Calculated properties

## monoclinic Bi1 In1 S6 Sb2 [Cm], at 2 GPa
rVV10 results
lowest zone-center optical phonon frequency (negative if imaginary): 51.64 cm^-1

## monoclinic Cd1 S2 Te3 Zn4 [Cm]
DFT (PBEsol) results
remark: doubtful
low-frequency dielectric constant: 11.2

## rhombohedral C2 Nb1 Ta1 [R3m]
DFT (r2SCAN) results
density of states N(E) averaged over approximately E$_{F}$ ± 0.2 eV: 0.085 states/eV per atom

## monoclinic Ga3 In1 P3 Sb1 [Pm]
DFT (PBEsol) results
V/N: 23.4 A^3/atom

## Ti2VMo2 [R-3m]
MACE-MPA-0 (machine-learned potential) results
Voigt–Reuss–Hill shear modulus: 41.90 GPa
Hill-averaged Young's modulus: 115.5 GPa
second-order elastic constant C$_{11}$: 211.7 GPa
second-order elastic constant C$_{12}$: 115.1 GPa
second-order elastic constant C$_{13}$: 136.9 GPa
second-order elastic constant C$_{33}$: 231.2 GPa

## tetragonal Cd1 I4 Li2 [I$\bar{4}$2m]
LDA+SOC results
V/N: 33.0 A^3/atom

## monoclinic F2 Pt1 Te1 [P2$_{1}$/m]
SCAN+rVV10 results
computed band-gap energy: 1.23 eV

## tetragonal Al1 Cu1 Pt2 [I4/mmm]
DFT (r2SCAN) results
density of states N(E) averaged over approximately E$_{F}$ ± 0.2 eV: 0.226 states/eV per atom
Fermi velocity averaged over the Fermi surface: 10.12 10⁵ m/s

## orthorhombic Al1 In1 N4 Sc2 [Cmmm], -3% biaxial strain in the (100) plane, other dimensions held
SevenNet-0 (machine-learned potential) results
strain-induced change in total energy: 34.43 meV per atom
average in-plane stress (tensile positive): -17.94 GPa

## rhombohedral calcium titanium trioxide [R3c]
PET-OMAD-S+D3(BJ) (machine-learned potential) results
V/N: 10.9 A^3/atom
lab value: CaTiO3 (Pnma): volume = 11.18 Å³/atom (298 K, diffraction)

## cubic Rh1 Ru1 Sn1 Zn1 [F$\bar{4}$3m]
hybrid DFT (HSE06) results
computed band-gap energy: 0.00 eV

## orthorhombic Br4 Cs1 Cu2 Tl1 [I222]
hybrid DFT (HSE06) results
remark: doubtful: it relaxed to a cell whose proportions differ from the given one's by over 8%
formation enthalpy: -1.00 eV atom⁻¹

## tetragonal As1 Ni5 Si1 [P4/mmm]
PET-OMat-S (machine-learned potential) results
remark: without LO-TO splitting
highest Γ-point phonon frequency: 316 cm^-1

## hexagonal Fe$_{3}$Sn, +1.8% shear strain between [11-20] and [0001]
DFT (PBEsol) results
density of states N(E) averaged over approximately E$_{F}$ ± 0.2 eV: 0.646 states/eV per atom
spin polarization ratio near the Fermi energy: -8.43 %
maximum local spin moment: 2.241 μB
strain-induced change in total energy: 0.877 meV per atom
τ$_{shear}$: 1.179 GPa
lab value: unstrained Fe3Sn (P63/mmc): ordered moment = 2.27 μB (single crystal, for Fe, 2 K, SQUID saturation magnetisation per Fe)

## NaGaH4 [F-43m]
PBEsol+D3(BJ) results
remark: without LO-TO splitting
highest Γ-point phonon frequency: 1859 cm^-1

## HfNbTa2Ge2 [Cmcm]
DFT (PBEsol) results
bulk modulus K: 179 GPa

## In2Ga3P4Sb [R3m]
hybrid DFT (HSE06) results
V/N: 24.2 A^3/atom

## tetragonal manganese disilicide [I4/mcm]
DFT (PBEsol) results
V/N: 12.2 A^3/atom

## tetragonal Ni2 Sc1 Si2 [I4/mmm]
HSE12s results
density of states N(E) averaged over approximately E$_{F}$ ± 0.4 eV: 0.454 states/eV per atom

## trigonal Ga1 In1 N2 [P3m1], at 1.5 GPa
hybrid DFT (HSE06) results
computed band-gap energy: 1.51 eV
lab value: In0.5Ga0.5N (alloy, wurtzite, P63mc): band gap = 1.75 eV (film, 295 K, optical absorption)

## orthorhombic Cu1 Fe2 Pd4 Pt1 [Cmmm], at 16 GPa
AM05 results
total magnetic moment per atom: 0.94 μ_B/atom

## cubic B1 Co3 Hf1 [Pm$\bar{3}$m]
hybrid DFT (HSE06) results
Voigt–Reuss–Hill shear modulus: 124.0 GPa
Hill-averaged Young's modulus: 318.4 GPa
second-order elastic constant C$_{11}$: 475.7 GPa
second-order elastic constant C$_{12}$: 130.4 GPa
second-order elastic constant C$_{44}$: 99.13 GPa
Poisson's ratio from the Hill-averaged bulk and shear moduli: 0.284

## monoclinic B2 C1 Ta6 Zr3 [C2/m]
PET-MAD-S 1.6 (machine-learned potential) results
V/N: 16.8 A^3/atom

## orthorhombic S2 Se1 Sr4 Te1 [Pmmm], on the lattice of Ba4SeS2Te
hybrid DFT (HSE06) results
remark: without LO-TO splitting
highest Γ-point phonon frequency: 184 cm^-1

## cubic Ag1 Al2 Ni1 [Fm$\bar{3}$m]
DFT (r2SCAN) results
V/N: 13.8 A^3/atom

## rhombohedral O4 Sc2 Zn1 [R3m], at 4 GPa
AM05 results
V/N: 11.9 A^3/atom

## monoclinic nitrogen(IV) oxide
r2SCAN+D3(BJ) results
remark: without LO-TO splitting
highest Γ-point phonon frequency: 1797 cm^-1
lab value: NO2 (Im-3): highest zone-centre phonon = 1724 cm⁻¹ (Raman)

## rhombohedral Ca1 Cl1 Cs1 S1 [R3m], on the lattice of CaTlSCl
rVV10 results
lowest zone-center optical phonon frequency (negative if imaginary): 88.92 cm^-1

## Ir2ZnAl [P4/mmm]
PET-OMat-S (machine-learned potential) results
formation enthalpy: -0.60 eV atom⁻¹

## orthorhombic N2 Ru1 Ti1 W2 [Imm2]
DFT (r2SCAN) results
formation enthalpy: -0.47 eV atom⁻¹

## tetragonal Ca1 Cu1 Si3 [I4mm]
DFT (PBEsol) results
V/N: 16.5 A^3/atom

## tetragonal B1 Cu2 Ga1 Te4 [I$\bar{4}$]
hybrid DFT (HSE06) results
V/N: 24.6 A^3/atom